Compound & Space group & System & lab value & Method & ΔEf [eV atom⁻¹] \\
\hline
ScSb & P63/mmc & - & ScSb (Fm-3m): formation enthalpy = -224 kJ/mol (298 K, direct synthesis calorimetry) & DFT-PBEsol & -1.0 \\
tetragonal CdY₃Al₂ & P4/mmm, no. 123 & - & - & DFT-r2SCAN & -0.5 \\
hexagonal ordered Zr₀.₅Ti₀.₅Te & P6̄m2, no. 187 & 3 + 3 superlattice & - & DFT-PBEsol & -0.9 \\
monoclinic Pd₂NiPtSi₂ & P2₁/m, no. 11 & 4 + 4 superlattice & - & DFT-r2SCAN & -0.6 \\